First-principles data

GW (G0W0 from r2SCAN) predicts that triclinic Zn3CdGe4N8 [P1] has a calculated energy gap of 3.0 eV.
GGA-PBEsol gives WO3 [P4/nmm] a calculated energy gap of 0.5 eV. Experiment gives WO3 (P21/c) a band gap of 2.7 eV (n-type).
HSE gives the (110) surface of tetragonal IrCoAl2 [P4/mmm] (4.1 Å thin film) a calculated energy gap of 0.0 eV.
HSE predicts that the (110) surface of tetragonal Mg3TaPd4 [P4/mmm] (4.1 Å thin film) has a calculated energy gap of 0.0 eV.
HSE gives the (11-20) surface of rhombohedral BaSrSeTe [R3m] (7.0 Å thin film) a calculated energy gap of 1.9 eV.
HSE12 gives orthorhombic SrO3 [Aea2] a calculated energy gap of 5.2 eV.
HSE gives the (001) surface of tetragonal CaPt4Ge2 [P4_2/mnm] (3.9 Å thin film) a calculated energy gap of 0.0 eV.
HSE predicts that a thin (001)-oriented layer of Au6Ag5In (approximately 12 Å in thickness, {110}-oriented in the parent tetragonal frame, mercury in place of the outermost gold) has a calculated energy gap of 0.0 eV.
HSE gives the (010) surface of orthorhombic FePt3Cu2 [Cmmm] (17.5 Å thin film) a calculated energy gap of 0.0 eV.
HSE gives the (100) surface of Ba2ThS6 [P42/nmc] (10.9 Å film) a calculated energy gap of 2.2 eV. In the lab, bulk Ba2ThS6 (P42/nmc) shows a band gap of 2.46 eV (optical measurement).
HSE gives the (11-20) surface of rhombohedral Ti2Ta2Ru3Cu [R3m] (6.6 Å thin film) a calculated energy gap of 0.0 eV.
HSE12s gives orthorhombic Al5P2Sb3 [Imm2] a calculated energy gap of 1.3 eV.
HSEsol predicts that a two-dimensional crystal of monoclinic Pt2S3Se [C2/m] (2 ML) has a calculated energy gap of 1.7 eV.
HISS gives the (10-10) surface of hexagonal Hf2ZnC [P6_3/mmc] (14.0 Å thin film) a calculated energy gap of 0.0 eV.
HISS predicts that the (100) surface of tetragonal RaBe2P2 [I4/mmm] (11.3 Å thin film) has a calculated energy gap of 1.2 eV.
HSE predicts that the (110) surface of LiAlO2 [I41/amd] (8.2 Å film) has a calculated energy gap of 5.3 eV.
r2SCAN+D3(BJ) gives a two-dimensional crystal of rhombohedral Zr2PS2 [R-3m] (1 ML) a calculated energy gap of 0.0 eV.
GLLB-SC predicts that orthorhombic InGa2AlP2As2 [Fmm2] has a calculated energy gap of 1.8 eV.
HSE gives V7Ir [Im-3m] a calculated energy gap of 0.0 eV.
GGA-PBEsol predicts that cubic Cs2KNiF6 [Fm-3m] has a calculated energy gap of 0.0 eV.
HSE predicts that the (001) surface of orthorhombic Tl3ClBr2 [Immm] (13.7 Å thin film) has a calculated energy gap of 3.5 eV.
r2SCAN+rVV10 gives the (111) surface of La6NiSn2 [Fm-3m] (5.9 Å film) a calculated energy gap of 0.0 eV.
r²SCAN gives the (11-20) surface of trigonal RbHgBiBr6 [P312] (3.7 Å thin film) a calculated energy gap of 3.2 eV.
HSE predicts that the (010) surface of monoclinic Gd2Si2O7 (gadolinium pyrosilicate) [P2_1/c] (5.5 Å thin film) has a calculated energy gap of 5.1 eV.
HSE predicts that the (010) surface of BaC2 [C2/c] (7.1 Å film) (remark: doubtful: the cells may differ in a second way, such as a distortion that only some of them made, so their differences needn't come from the stated change) has a calculated energy gap of 3.1 eV.
N12 gives the (100) surface of Sc5AsSe5 [C2/m] (11.4 Å film) a calculated energy gap of 0.0 eV.
rSCAN predicts that orthorhombic MgCd2Y3PtCu2 [Amm2] has a calculated energy gap of 0.0 eV.
GGA-PBEsol predicts that the (11-20) surface of rhombohedral KIrF6 (potassium hexafluoroiridate(V)) [R-3m] (15.2 Å thin film) has a calculated energy gap of 0.0 eV.
GGA-PBEsol gives monoclinic Ba2AlGa3Se8 [Pm] a calculated energy gap of 2.0 eV.
HSE gives tetragonal La2Y2Al3Ga [P-4m2] a calculated energy gap of 0.0 eV.
HSE predicts that a thin (110)-oriented layer of YAuCuIn (about 10 Å thick, with silver in place of the outermost gold) has a calculated energy gap of 0.0 eV.
HSE gives the (001) surface of tetragonal MgCo4Ge6 [I-42m] (12.9 Å thin film) a calculated energy gap of 0.0 eV.